First-principles data

Within r2SCAN, HgPb2Br4 in C2/m is found to have a lattice constant a of 16.53 Å, a lattice constant b of 4.453 Å and a lattice constant c of 8.156 Å.
Aluminum substituting for germanium (AlGe) in Sc2GeSe4 in I4_1/amd (1 in 4) was studied in r2SCAN, where its lattice constant a equals 7.918 Å, its lattice constant c equals 11.27 Å, its mean distance from the doped site to its 4 nearest neighbours equals 2.450 Å and its change in volume per atom equals -2.248 %.
Within r2SCAN, Pd substituting for Ni in NiSi in Pmmn (1 in 16) is found to have a lattice constant a of 2.979 Å, a lattice constant b of 3.293 Å, a lattice constant c of 4.692 Å, a mean distance from the doped site to its 6 nearest neighbours of 2.447 Å and a change in volume per atom of 1.751 %.
Germanium substituting for antimony (GeSb) in Al3PAsSb in P3m1 (under +2.4% of biaxial strain in the (0001) plane (on the ordered crystal's own axes), 1 in 4) was studied in PBEsol, where its lattice constant a equals 4.175 Å, its lattice constant c equals 9.868 Å, its mean distance from the doped site to its 4 nearest neighbours equals 2.479 Å and its change in volume per atom equals -0.296 %.
In the lab, TeSeO4 (Cc) shows a density of 4.927 g/cm³ (X-ray diffraction). TeSeO4 in Ima2 was studied in HSE06, where its lattice constant a equals 6.729 Å, its lattice constant b equals 12.68 Å, its lattice constant c equals 4.518 Å, its density equals 4.663 g/cm³, its mean distance to the nearest neighbour equals 1.760 Å and its mean distance from Se to its 3 nearest neighbours equals 1.704 Å.
Pb substituting for Ga (next to 12 Ga) in HfGa7 in Fm-3m (1 in 28) was studied in r2SCAN, where its lattice constant a equals 8.280 Å, its mean distance from the doped site to its 12 nearest neighbours equals 3.079 Å and its change in volume per atom equals 2.284 %.
In experiments on TbRu4P12 (Im-3), a = 8.034 Å (filled skutterudite). Within PBEsol, filled skutterudite TbRu4P12 is found to have a lattice constant a of 8.000 Å.
Measurements on TaIr (Pmma) find a = 13.661, b = 2.83, c = 4.803 Å (diffraction, on the paper's own axes). TaIr in Pmma was studied in r2SCAN, where its lattice constant a equals 13.79 Å, its lattice constant b equals 2.862 Å and its lattice constant c equals 4.823 Å.
Chromium substituting for aluminum (CrAl) in Heusler TaCo2Al (1 in 8) was studied in r2SCAN, where its lattice constant a equals 5.923 Å, its mean distance from the doped site to its 8 nearest neighbours equals 2.570 Å and its change in volume per atom equals 0.123 %.
Within r2SCAN, lithium substituting for magnesium (LiMg) (next to 1 Cu, 9 Mg and 2 Y) in Mg11YCu in C2/m (4.55% Li) is found to have a lattice constant a of 5.662 Å, a lattice constant b of 14.28 Å, a lattice constant c of 7.558 Å, a mean distance from the doped site to its 12 nearest neighbours of 3.106 Å and a change in volume per atom of -0.735 %.
Within r2SCAN, cobalt substituting for germanium (CoGe) in L12 Fe3Ge (1 in 8) is found to have a lattice constant a of 3.650 Å, a mean distance from the doped site to its 12 nearest neighbours of 2.571 Å and a change in volume per atom of -1.262 %.
Ge substituting for Si in Co7Si in Fm-3m (1 in 4) was studied in PBEsol, where its lattice constant a equals 6.934 Å, its mean distance from the doped site to its 12 nearest neighbours equals 2.483 Å and its change in volume per atom equals 0.759 %.
Within r2SCAN, Se substituting for O in Zn2OS in I-42d (1 in 10) is found to have a lattice constant a of 5.013 Å, a lattice constant c of 10.01 Å, a mean distance from the doped site to its 4 nearest neighbours of 2.380 Å and a change in volume per atom of 3.361 %.
HfWZn4 in F-43m was studied in r2SCAN, where its lattice constant a equals 7.063 Å.
InGa3Al4As8 in Cm was studied in r2SCAN, where its lattice constant a equals 7.011 Å, its lattice constant b equals 12.14 Å and its lattice constant c equals 26.58 Å.
Within HSE06, ordered Sc0.375In0.25Al0.375N in P3m1 is found to have a lattice constant a of 3.364 Å and a lattice constant c of 21.38 Å.
Mn3FeSi4 in R3 was studied in r2SCAN, where its lattice constant a equals 6.420 Å and its lattice constant c equals 7.796 Å.
Within r2SCAN, Sc5Bi4Te in I4/m is found to have a lattice constant a of 9.461 Å and a lattice constant c of 5.990 Å.
Within HSE06, gallium substituting for silicon (GaSi) in X1-lutetium monosilicate (1 in 4) is found to have a lattice constant a of 9.161 Å, a lattice constant b of 6.720 Å, a lattice constant c of 6.618 Å, a mean distance from the doped site to its 4 nearest neighbours of 1.831 Å and a change in volume per atom of 1.405 %.
Within r2SCAN, Si substituting for Ga in GaAl3As2Sb2 in P-4m2 (1 in 4) is found to have a lattice constant a of 4.199 Å, a lattice constant c of 11.74 Å, a mean distance from the doped site to its 4 nearest neighbours of 2.611 Å and a change in volume per atom of 0.019 %.
Hf3IrAu2Al3 in P31m was studied in r2SCAN, where its lattice constant a equals 6.708 Å and its lattice constant c equals 4.099 Å.
Aluminum substituting for zinc (AlZn) (next to 8 Hf, 1 Pt and 5 Zn) in Hf5PtZn4 in P4/mmm (1 in 16) was studied in r2SCAN, where its lattice constant a equals 3.346 Å, its lattice constant c equals 15.92 Å, its mean distance from the doped site to its 14 nearest neighbours equals 3.048 Å and its change in volume per atom equals 0.270 %.
Within r2SCAN, Se substituting for Bi in K4Na2AsBi in P-6m2 (1 in 4) is found to have a lattice constant a of 5.479 Å, a lattice constant c of 10.87 Å, a mean distance from the doped site to its 3 nearest neighbours of 3.076 Å and a change in volume per atom of -1.505 %.
Experiment gives Mo3B2 (P4/mbm) a = 6.002, c = 3.146 Å (D5a, tetragonal). Within r2SCAN, Mo3B2 in P4/mbm is found to have a lattice constant a of 6.012 Å and a lattice constant c of 3.144 Å.
Co substituting for Zr in cubic BaZrO3 in Pm-3m (1 in 8) was studied in HSE06, where its lattice constant a equals 4.164 Å, its mean distance from the doped site to its 6 nearest neighbours equals 2.010 Å and its change in volume per atom equals -2.016 %.
Within r2SCAN, O substituting for N in W3Ni2N in P4132 (1 in 4) is found to have a lattice constant a of 6.628 Å, a mean distance from the doped site to its 6 nearest neighbours of 2.108 Å and a change in volume per atom of 0.148 %.
Within r2SCAN+D3(BJ), MgV2Cl6 in C2/m (remark: not the ground state) is found to have a lattice constant a of 13.09 Å, a lattice constant b of 3.618 Å, a lattice constant c of 8.500 Å, a density of 2.886 g/cm³, a mean distance to the nearest neighbour of 2.484 Å and a β of the conventional cell of 104.2 °.
Within r2SCAN, lithium substituting for zinc (LiZn) in antiperovskite Ni3ZnC (1 in 8) is found to have a lattice constant a of 3.737 Å, a mean distance from the doped site to its 12 nearest neighbours of 2.817 Å and a change in volume per atom of 0.391 %.
Within r2SCAN+D3(BJ), rhodium substituting for titanium (RhTi) in ordered Zr0.5Ti0.5Se2 in P2/m (12.5% Rh) is found to have a lattice constant a of 6.067 Å, a lattice constant b of 3.665 Å, a lattice constant c of 6.315 Å, a mean distance from the doped site to its 6 nearest neighbours of 2.564 Å and a change in volume per atom of -1.165 %.
MnCo5 in P4/mmm was studied in PBEsol (remark: doubtful), where its lattice constant a equals 2.436 Å, its lattice constant c equals 10.38 Å, its density equals 9.425 g/cm³, its mean distance to the nearest neighbour equals 2.431 Å and its shortest distance between two atoms equals 2.426 Å.
Within HSE06, RbScHgBr6 in P312 is found to have a lattice constant a of 7.147 Å, a lattice constant c of 7.650 Å, a density of 3.977 g/cm³, a mean distance to the nearest neighbour of 2.774 Å and a shortest distance between two atoms of 2.663 Å.
Nickel substituting for platinum (NiPt) (5-fold site) in SrPt3Ga4 in P4/mmm (8.33% Ni) was studied in r2SCAN, where its lattice constant a equals 4.305 Å, its lattice constant c equals 8.153 Å, its mean distance from the doped site to its 5 nearest neighbours equals 2.455 Å and its change in volume per atom equals -1.067 %.